Simulation summary

## NiZr2Sb (Amm2)
HSE06 results
S-wave velocity of the polycrystalline material: 2.871 km s⁻¹
Debye temperature from elastic constants: 354.3 K

## FeW3 (Fm-3m)
SevenNet-l3i5 (machine-learned potential) results
remark: not the ground state
lowest zone-center optical phonon frequency (negative if imaginary): 23.39 cm⁻¹

## silver(I) hexafluoroantimonate (R-3), at 6 GPa
PBEsol+D3(BJ) results
cell volume per atom: 12.5 Å^3/atom
expt.: AgSbF6 (Ia-3) at ambient pressure: volume 14.70 Å³/atom (diffraction)

## SnPb2S2Te (P3m1)
HSEsol results
calculated direct band gap: 0.602 eV

## AlInCa (P-62m)
PET-OMat-S (machine-learned potential) results
lowest zone-center optical phonon frequency (negative if imaginary): 79.49 cm⁻¹

## VSnAsO6 (P312)
PBEsol results
remark: not the ground state
cell volume per atom: 10.6 Å^3/atom

## AuTiZr2 (P4/mmm), -1.6% biaxial strain in the (100) plane
PET-OMat-S (machine-learned potential) results
cell volume per atom: 19.8 Å^3/atom

## ordered CdS0.2Se0.4Te0.4 (R3m)
r2SCAN results
cell volume per atom: 24.4 Å^3/atom